compound; symmetry; case; functional; computed band gap [eV]; experiment
ordered AlSe0.5S0.5; R3m; 2D form, 1-layer slab; optB88-vdW; 2.19; -
LaH2F; P6/mmm; -; HSE06; 3.17; -
Cd3Hg3S3Te2Se; P31m; -; HSE06; 0.47; -
Co3Ga(0001) surface; P63/mmc; slab thickness = 8.1 Å; r²SCAN; 0.00; -
ε-InSe; P-6m2; sheet, 2 layers; HSE06@PBE; 1.68; InSe (P-6m2): optical gap 1.9 eV (film, 2 layers, 300 K, photoluminescence)
Zn6P3ICl2; -; 2D form; PBEsol; 0.39; -
Nb3Cl8; P-3m1; sheet, 1 layer; LDA; 0.00; bulk Nb3Cl8 (P-3m1): optical gap 1.12 eV (100 nm, optical absorption peak)
rutile-type SiO2; -; -; PBEsol; 5.32; optical gap 8.75 eV (single crystal, 290 K, optical absorption threshold)
ordered Zr0.5Ti0.5SSe; Pm; -; r²SCAN; 0.00; -
nitratine (NaNO3); R-3c; -; HSE06@PBE; 5.11; -
alpha-Ga2O3; R-3c; (0001) surface, 9.0 Å film; HSE06@PBE; 4.54; bulk Ga2O3 (α, corundum, R-3c): band gap 5.1 eV
YAlO3; R-3c; (11-20) surface, 5.3 Å film; HSE06@PBE; 5.52; -
Sr2AgAuBi2; P-6m2; (11-20) surface, 9.8 Å film; HSE06+D3(BJ); 0.66; -
ZrO2; Pca21; -; LDA; 3.66; ZrO2 (phase not stated): band gap 5.8 eV (indirect)
ThGeO4; I41/amd; -; r²SCAN; 4.71; -
LuScNi2Sb2; R3m; (11-20) surface, 6.5 Å film; r²SCAN; 0.00; -